{"formula": "Ba2NaNH2", "sg": "P-3m1, trigonal", "xc": "r2SCAN+rVV10 with independent particles and r2SCAN+rVV10's gap", "high-frequency dielectric constant ε_∞ in the independent-particle approximation": 5.45}
{"formula": "ordered Ba5Te4I4.5Cl1.5", "sg": "P4, tetragonal", "xc": "r2SCAN+rVV10 with independent particles and HSE06's gap", "high-frequency dielectric constant ε_∞ in the independent-particle approximation": 6.49, "spread of the absorption onset energy E_onset between polarisations [eV]": 1.45, "maximum theoretical power conversion efficiency (PCE) of a solar absorber layer 500 nm thick [%]": 29.1, "optical absorption coefficient α at 589 nm [per μm]": 20.53}
{"formula": "potassium gallium tin oxide (KGa5Sn8O16)", "sg": "I-4, tetragonal", "xc": "r2SCAN with independent particles and HSE06's gap", "high-frequency dielectric constant ε_∞ in the independent-particle approximation": 3.58, "Abbe number": 12.7, "spread of the absorption onset energy E_onset between polarisations [eV]": 0.19, "maximum theoretical power conversion efficiency (PCE) of a solar absorber layer 500 nm thick [%]": 2.4, "optical absorption coefficient α at 589 nm [per μm]": 0.00}
{"formula": "delafossite copper(I) aluminate", "sg": "R-3m, rhombohedral", "xc": "r2SCAN+rVV10 with independent particles and HSE06's gap", "high-frequency dielectric constant ε_∞ in the independent-particle approximation": 4.63, "Abbe number": 14.6, "spread of the absorption onset energy E_onset between polarisations [eV]": 0.06, "optical absorption coefficient α at 589 nm [per μm]": 0.00, "observed": "electronic permittivity 3.6 (single crystal, along c, refractive index from interference fringes)"}
{"formula": "barium gold indium oxide (Ba2AuInO5)", "sg": "P4/mmm, tetragonal", "xc": "r2SCAN+rVV10 with independent particles and HSE06's gap", "high-frequency dielectric constant ε_∞ in the independent-particle approximation": 4.70, "spread of the absorption onset energy E_onset between polarisations [eV]": 0.17, "maximum theoretical power conversion efficiency (PCE) of a solar absorber layer 500 nm thick [%]": 4.7, "optical absorption coefficient α at 589 nm [per μm]": 0.00}
{"formula": "BaCaNI", "sg": "R3m", "xc": "an independent-particle absorption spectrum (r2SCAN+rVV10, shifted to HSE06's gap)", "high-frequency dielectric constant ε_∞ in the independent-particle approximation": 5.32, "IPA birefringence Δn(0) in the static limit": 0.012, "static refractive index in the independent-particle approximation": 2.31, "Abbe number": 9.4, "spread of the absorption onset energy E_onset between polarisations [eV]": 0.01, "computed absorption onset relative to the band gap [eV]": 0.18}
{"formula": "RbCuCdI6", "sg": "P2", "xc": "r2SCAN+rVV10 with independent particles and HSE06's gap", "high-frequency dielectric constant ε_∞ in the independent-particle approximation": 6.24, "maximum theoretical power conversion efficiency (PCE) of a solar absorber layer 500 nm thick [%]": 26.5}
{"formula": "Sb2SiS3F4", "sg": "C2, monoclinic", "xc": "r2SCAN+rVV10 with independent particles and HSE06's gap", "high-frequency dielectric constant ε_∞ in the independent-particle approximation": 4.17, "Abbe number": 11.2, "spread of the absorption onset energy E_onset between polarisations [eV]": 0.12, "maximum theoretical power conversion efficiency (PCE) of a solar absorber layer 500 nm thick [%]": 2.6, "optical absorption coefficient α at 589 nm [per μm]": 0.00}
{"formula": "Li3NbS4", "sg": "P-43m", "xc": "r2SCAN with independent particles and HSE06's gap", "high-frequency dielectric constant ε_∞ in the independent-particle approximation": 3.76, "Abbe number": 14.4, "spread of the absorption onset energy E_onset between polarisations [eV]": 0.00, "maximum theoretical power conversion efficiency (PCE) of a solar absorber layer 500 nm thick [%]": 0.0, "optical absorption coefficient α at 589 nm [per μm]": 0.00}
{"formula": "ordered SbOBr0.5Cl0.5", "sg": "Pm, monoclinic", "xc": "an independent-particle absorption spectrum (r2SCAN, shifted to HSE06's gap)", "high-frequency dielectric constant ε_∞ in the independent-particle approximation": 4.30, "Abbe number": 11.0, "spread of the absorption onset energy E_onset between polarisations [eV]": 0.88, "double refraction for 350 nm light": 1.269, "n at 350 nm": 2.60, "computed absorption onset relative to the band gap [eV]": 0.14}
{"formula": "cadmium silicon diphosphide chalcopyrite", "xc": "r2SCAN+rVV10 with independent particles and HSE06's gap", "high-frequency dielectric constant ε_∞ in the independent-particle approximation": 9.16, "spread of the absorption onset energy E_onset between polarisations [eV]": 0.01, "maximum theoretical power conversion efficiency (PCE) of a solar absorber layer 500 nm thick [%]": 6.1, "optical absorption coefficient α at 589 nm [per μm]": 0.00}
{"formula": "cesium yttrium cadmium selenide (CsYCdSe3)", "sg": "Cmcm, orthorhombic", "case": "gap: own, wavelength: 589, thickness: 500", "xc": "r2SCAN+rVV10 with independent particles and r2SCAN+rVV10's gap", "high-frequency dielectric constant ε_∞ in the independent-particle approximation": 5.66}